DFT results

C2N2Te [Cmce], at 1.5 GPa by HSE06+D3 → volume per atom 20.2 Å3/atom
Ba3HfTiMnO9 [P3m1] by r²SCAN → volume per atom 12.9 Å3/atom
Li4CdN2 [C2/m], -2.4% biaxial strain in the (0001) plane by PBEsol → volume per atom 10.5 Å3/atom
Be4RuGe [F-43m] by optPBE-vdW → volume per atom 9.8 Å3/atom
AuRh7 [Fm-3m], +2.4% uniaxial strain along [110] by r²SCAN+rVV10 → volume per atom 14.2 Å3/atom
W3MoO12 [I4mm] by PBEsol → volume per atom 13.9 Å3/atom
InMoW2Se3 [P21/m] by SevenNet-0 (machine-learned potential) → volume per atom 22.4 Å3/atom
β-U3O8 by PBEsol → volume per atom 15.0 Å3/atom; vs measured: volume 15.27 Å³/atom (diffraction)
Y6NiGe2 [P-62m] by PBEsol → volume per atom 24.0 Å3/atom
Cr3PtAu4 [P2/m], +2.4% uniaxial strain along [100] by PET-OMat-S (machine-learned potential) (remark: doubtful: it relaxed to a cell whose proportions differ from the given one's by over 8%) → volume per atom 16.9 Å3/atom
Pd8SbP2 [C2/m] by optPBE-vdW → volume per atom 16.0 Å3/atom
Nb2PdS4 [C2/m] by r²SCAN → volume per atom 17.7 Å3/atom
CaZn7O12 [Im-3], +1% biaxial strain in the (001) plane by SevenNet-0 (machine-learned potential) → volume per atom 11.0 Å3/atom
MgFePd6 [Cmmm] by r²SCAN → volume per atom 14.8 Å3/atom
C6Br2N4S2 [P21/c], at 6 GPa by rVV10 → volume per atom 13.3 Å3/atom
Zr3Se2 [I4/mmm] by HSE06+D3(BJ) → volume per atom 20.0 Å3/atom
Al5InSb2As4 [P3m1] by PBEsol → volume per atom 25.8 Å3/atom
La2Pd4Pt2Si [C2/m] by PET-OMat-S (machine-learned potential) → volume per atom 19.0 Å3/atom
Cu3SbS4 [Amm2], Imm2 order by r²SCAN (remark: doubtful: a label or description may not fit the structure that was computed) → volume per atom 18.6 Å3/atom; vs measured: Cu3SbS4 (I-42m): volume 19.49 Å³/atom (diffraction)
Li3CrH6 [C2/m] by GAM → volume per atom 9.0 Å3/atom
SrB2O3F2 [P31m] by WC → volume per atom 9.7 Å3/atom
Na3NbS2Se2 [Cmm2] by HSE06 → volume per atom 43.5 Å3/atom
ordered Hf3Al0.5Ga0.5N [Amm2], +0.8% uniaxial strain along [001] by r²SCAN → volume per atom 16.4 Å3/atom
Sn3S4Te2 [P3m1], -1% biaxial strain in the (0001) plane by SCAN+rVV10 → volume per atom 25.7 Å3/atom
Cd2SnSSe2 [P-3m1] by PET-OMAD-S (machine-learned potential) → volume per atom 22.7 Å3/atom
SrPdBr6 [R-3] by PET-OMat-S (machine-learned potential) → volume per atom 31.9 Å3/atom
Cu8Ge [I4/mmm] by r²SCAN → volume per atom 11.9 Å3/atom
Ir2AgRu4 [Imm2], at 4 GPa by PET-OMAD-S (machine-learned potential) → volume per atom 13.8 Å3/atom
LaFe4Al8 [I4/mmm] by r²SCAN+rVV10 (remark: doubtful) → volume per atom 15.1 Å3/atom
GdSF [P4/nmm] by PBEsol → volume per atom 16.3 Å3/atom; vs measured: volume 16.75 Å³/atom (diffraction)
RbYBiH [R3m] by PET-OMAD-S (machine-learned potential) → volume per atom 36.1 Å3/atom
ordered KTaSe1.5S0.5 [P3m1] by HSE06 → volume per atom 21.7 Å3/atom